DFT results

rhombohedral copper(III) fluoride (R-3c), under biaxial strain of +2.4% in the (10-10) plane, other dimensions fixed; PET-OMAD-S+D3(BJ) (machine-learned potential) (remark: without LO-TO splitting); maximum zone-center phonon frequency (no LO-TO splitting) 555 cm^-1
trigonal LaSc5N6 (P-3m1); PET-MAD-S 1.6 (machine-learned potential) (remark: without LO-TO splitting); maximum zone-center phonon frequency (no LO-TO splitting) 627 cm^-1
Pt5Au (P4/mmm); PBEsol (remark: without LO-TO splitting); maximum zone-center phonon frequency (no LO-TO splitting) 191 cm^-1
InAl2PAs2 (Immm); PET-OMat-S (machine-learned potential) (remark: without LO-TO splitting); maximum zone-center phonon frequency (no LO-TO splitting) 262 cm^-1
tetragonal Ca2Fe2OS2F2 (I4/mmm); PBEsol (remark: without LO-TO splitting); maximum zone-center phonon frequency (no LO-TO splitting) 589 cm^-1
rock-salt GaTe (Fm-3m); PBEsol (remark: without LO-TO splitting); maximum zone-center phonon frequency (no LO-TO splitting) 94 cm^-1; vs lab value: GaTe (C2/m): highest zone-centre phonon = 284 cm⁻¹ (Raman scattering)
D0a NbNi3, uniaxial [010] strain of -1%; r²SCAN (remark: without LO-TO splitting); maximum zone-center phonon frequency (no LO-TO splitting) 272 cm^-1
In2S3 (R-3); PBEsol (remark: without LO-TO splitting); maximum zone-center phonon frequency (no LO-TO splitting) 323 cm^-1; vs lab value: In2S3 (beta, I41/amd): highest zone-centre phonon = 368 cm⁻¹ (300 K, Raman)
rhombohedral Al4N3As (R-3m); HSE06 (remark: without LO-TO splitting); maximum zone-center phonon frequency (no LO-TO splitting) 793 cm^-1
Sc6InBi2S3 (C2/m); PBEsol (remark: without LO-TO splitting); maximum zone-center phonon frequency (no LO-TO splitting) 364 cm^-1
rhombohedral LaGaO3 (R-3c); r²SCAN (remark: without LO-TO splitting); maximum zone-center phonon frequency (no LO-TO splitting) 719 cm^-1
hexagonal Mn3Ge (P63/mmc), +2.4% biaxial strain in the (11-20) plane; PET-OMat-S (machine-learned potential) (remark: without LO-TO splitting); maximum zone-center phonon frequency (no LO-TO splitting) 282 cm^-1
orthorhombic InAl3P3Sb (Pmm2); HSE06 (remark: without LO-TO splitting); maximum zone-center phonon frequency (no LO-TO splitting) 434 cm^-1
monoclinic MgOBr (C2/m); rVV10 (remark: without LO-TO splitting); maximum zone-center phonon frequency (no LO-TO splitting) 834 cm^-1
rutile iridium oxide; vdW-DF-cx (remark: without LO-TO splitting); maximum zone-center phonon frequency (no LO-TO splitting) 763 cm^-1; vs lab value: highest zone-centre phonon = 752 cm⁻¹ (rutile, A1g, highest of Raman-active modes only, Raman scattering)
rhombohedral InAl3As2Sb2 (R3m), -3% biaxial strain parallel to (0001); PBEsol (remark: without LO-TO splitting); maximum zone-center phonon frequency (no LO-TO splitting) 372 cm^-1
AgIn2NiBiSb (C2), at 2 GPa; r²SCAN (remark: without LO-TO splitting); maximum zone-center phonon frequency (no LO-TO splitting) 162 cm^-1
Ba2Zn2SiSn (P-6m2); PET-MAD-S 1.6 (machine-learned potential) (remark: without LO-TO splitting); maximum zone-center phonon frequency (no LO-TO splitting) 211 cm^-1
cubic LiMgCuSn (F-43m); PBEsol (remark: without LO-TO splitting); maximum zone-center phonon frequency (no LO-TO splitting) 351 cm^-1
trigonal CdBeZn2S4 (P3m1), shear strain of +4.5% between the [1-100] and [0001] directions; r²SCAN (remark: without LO-TO splitting); maximum zone-center phonon frequency (no LO-TO splitting) 590 cm^-1
CuSiO3 (Pmma), +1.5% uniaxial strain along [010]; PET-OMat-S+D3(BJ) (machine-learned potential) (remark: not the ground state; without LO-TO splitting); maximum zone-center phonon frequency (no LO-TO splitting) 959 cm^-1
RbKCl2 (Fm-3m); r²SCAN (remark: without LO-TO splitting); maximum zone-center phonon frequency (no LO-TO splitting) 137 cm^-1
tetragonal PbSiGe6 (I-4), +3% biaxial strain parallel to (001); GFN1-xTB (tight binding) (remark: without LO-TO splitting); maximum zone-center phonon frequency (no LO-TO splitting) 257 cm^-1
rhombohedral calcium zirconate (R-3); rigid-ion Morse (force field) (remark: without LO-TO splitting); maximum zone-center phonon frequency (no LO-TO splitting) 760 cm^-1
rhombohedral MgCd2Zn2O5 (R3m); r²SCAN (remark: without LO-TO splitting); maximum zone-center phonon frequency (no LO-TO splitting) 629 cm^-1
monoclinic CaBi2 (P21/m), at the lattice parameters of CaSb2; r²SCAN (remark: doubtful: a control may not isolate what it is meant to, or may not be quite as described; without LO-TO splitting); maximum zone-center phonon frequency (no LO-TO splitting) 189 cm^-1
tetragonal TiHfCN (I-4m2); PBEsol (remark: without LO-TO splitting); maximum zone-center phonon frequency (no LO-TO splitting) 698 cm^-1
monoclinic Au2Al2STeSe2 (C2); PBEsol (remark: without LO-TO splitting); maximum zone-center phonon frequency (no LO-TO splitting) 390 cm^-1
tetragonal La2Pd2O5 (P42/m), shear strain of +3% between the [001] and [110] directions; r²SCAN (remark: without LO-TO splitting); maximum zone-center phonon frequency (no LO-TO splitting) 564 cm^-1
rhombohedral lanthanum aluminate (R-3c), shear strain of +2.25% between the [1-100] and [11-20] directions; r²SCAN (remark: without LO-TO splitting); maximum zone-center phonon frequency (no LO-TO splitting) 766 cm^-1
AgZnVO4 (I-4), +1.6% biaxial strain in the (100) plane, other dimensions held; PBEsol (remark: without LO-TO splitting); maximum zone-center phonon frequency (no LO-TO splitting) 822 cm^-1
orthorhombic Ta5Co (Cmmm); r²SCAN (remark: without LO-TO splitting); maximum zone-center phonon frequency (no LO-TO splitting) 198 cm^-1